Computed values

tetragonal AlInRh4Sc2 (space group No. 123)
functional: HSE06 hybrid DFT
mean atomic volume: 15 Å3/atom

tetragonal Hg2CdMgTe4 (space group No. 99)
functional: r2SCAN meta-GGA
mean atomic volume: 29 Å3/atom

triclinic Ag2B2SSe3 (space group No. 1)
functional: DFT (PBEsol)
mean atomic volume: 18 Å3/atom

monoclinic PtPd5ScLaSi (space group No. 8)
functional: r2SCAN meta-GGA
mean atomic volume: 18 Å3/atom

cubic AlPtTa (space group No. 216)
functional: HSE06 hybrid DFT
mean atomic volume: 18 Å3/atom

cubic GaZnMn2 (space group No. 225)
functional: DFT (PBEsol)
mean atomic volume: 12 Å3/atom

orthorhombic FeMn5 (space group No. 65)
functional: MACE-MPA-0 (machine-learned potential)
mean atomic volume: 11 Å3/atom

triclinic Al10GaInN10As2 (space group No. 1)
functional: DFT (PBEsol)
mean atomic volume: 13 Å3/atom

tetragonal MoTa6 (space group No. 139)
functional: r2SCAN meta-GGA
mean atomic volume: 18 Å3/atom

trigonal Al3AgNi2 (space group No. 156)
functional: DFT (PBEsol)
mean atomic volume: 14 Å3/atom

orthorhombic BaSbO2Cl (space group No. 63)
functional: DFT (PBEsol)
mean atomic volume: 20 Å3/atom
measured: volume 20.63 Å³/atom (diffraction)

BiSb7P6Se2 (space group Cm)
functional: r2SCAN meta-GGA
remark: doubtful: it relaxed to a cell whose proportions differ from the given one's by over 8%
mean atomic volume: 26 Å3/atom

monoclinic RhAsTe (space group No. 14)
functional: r2SCAN meta-GGA
mean atomic volume: 21 Å3/atom

Ag4Cd2SiGeS8 (space group Pm)
functional: DFT (PBEsol)
mean atomic volume: 22 Å3/atom

rock salt KBr (space group No. 225)
functional: HSE06 hybrid DFT
mean atomic volume: 37 Å3/atom
measured: volume 35.69 Å³/atom (diffraction)

orthorhombic ZnCs2Cl2F3 (space group No. 65)
functional: r2SCAN meta-GGA
mean atomic volume: 23 Å3/atom

delta′-Ti2N (space group I41/amd)
functional: r2SCAN meta-GGA
mean atomic volume: 13 Å3/atom
measured: volume 12.58 Å³/atom (diffraction)

Sc3FeIn3Ge2 (space group P-62m)
functional: PET-OMat-S (machine-learned potential)
mean atomic volume: 20 Å3/atom

triclinic GaAl3Mg2S4Se4 (space group No. 1)
functional: r2SCAN meta-GGA
mean atomic volume: 24 Å3/atom

monoclinic AlCu4 (space group No. 12)
functional: EAM (force field)
mean atomic volume: 13 Å3/atom

monoclinic Hf2BN (space group No. 11)
functional: DFT (PBEsol)
mean atomic volume: 12 Å3/atom

orthorhombic Sr2GeO4 (space group No. 70)
functional: r²SCAN+D3(BJ)-ATM
mean atomic volume: 16 Å3/atom

tetragonal Co5Fe2Ti (space group No. 139)
functional: DFT (PBEsol)
mean atomic volume: 11 Å3/atom

Ga2Se3S2 (space group Cm)
functional: DFT (PBEsol)
mean atomic volume: 23 Å3/atom

scheelite-type TcCsO4 (space group No. 88)
functional: HSE06 hybrid DFT
mean atomic volume: 22 Å3/atom

tetragonal Pt3Mg5 (space group No. 140)
functional: PET-OMAD-S (machine-learned potential)
mean atomic volume: 17 Å3/atom

tetragonal PdRuSc2 (space group No. 123)
functional: r2SCAN meta-GGA
mean atomic volume: 17 Å3/atom

trigonal Yb6O6Se2S (space group No. 162)
functional: HSE06 hybrid DFT
mean atomic volume: 16 Å3/atom

Sc6As2S (space group C2/m)
functional: DFT (PBEsol)
mean atomic volume: 20 Å3/atom

cubic KCsSiF6 (space group No. 216)
functional: SevenNet-l3i5 (machine-learned potential)
mean atomic volume: 18 Å3/atom

orthorhombic Pt3Ti5 (space group No. 65)
functional: MACE-MPA-0 (machine-learned potential)
mean atomic volume: 16 Å3/atom

L12 Rh3Nb
functional: PET-OMat-S (machine-learned potential)
mean atomic volume: 15 Å3/atom
measured: volume 14.34 Å³/atom (diffraction)